NiCuZnAl (space group Cmm2) by SG4 => D(E) averaged from about 0.4 eV below to about 0.4 eV above EF 0.362 states/eV per atom
MgRuO4 (space group Pnc2), -0.8% biaxial strain in the (001) plane by DFT-PBEsol => mean atomic volume 10.4 Å³ per atom
Al2SbAs (space group P4/mmm), +1.2% uniaxial strain parallel to [110] by hybrid DFT (HSE06) => theoretical band gap 0.00 eV
CaRhAl5 (space group P4/mmm) by DFT-PBEsol => electrical resistivity at 300 K 14.7 μΩ·cm
SrGeF (space group R-3m) by SOGGA11 (remark: doubtful: it relaxed to a cell whose proportions differ from the given one's by over 8%) => mean atomic volume 23.9 Å³ per atom
Zr3Ir6Fe2Co (space group C2/m) by optB88-vdW => D(E) averaged from about 0.4 eV below to about 0.4 eV above EF 0.984 states/eV per atom, spin polarization around the Fermi energy -21.28 %, largest local magnetic moment (spin contribution) 1.820 μ_B
InScAl3N5 (space group R3m), -1.2% uniaxial strain parallel to [0001] by DFT-PBEsol (remark: without LO-TO splitting) => highest phonon wavenumber at q = 0 (without LO–TO splitting) 815 1/cm
Au2AgZn (space group P4/mmm), at 4 GPa by hybrid DFT (HSE06) => theoretical band gap 0.00 eV
Ca3InO (space group Pm-3m), at 6 GPa by DFT (r2SCAN) => EPC constant λ 0.392, conduction-electron mean free path at room temperature 5.241 nm
TaB2 (tantalum diboride) (space group R-3m) by r²SCAN+rVV10 => mean atomic volume 10.4 Å³ per atom; vs experiment: TaB2 (P6/mmm): volume 8.81 Å³/atom (diffraction)
PbMg4Se5 (space group Imm2) by DFT-PBEsol => mean atomic volume 28.2 Å³ per atom
Ag2TeBr4I2 (space group I4/m), same cell size and shape as K2TeBr4I2 by hybrid DFT (HSE06) => mean NN distance 2.902 Å, average of the 8 shortest interatomic distances from the Ag site 3.627 Å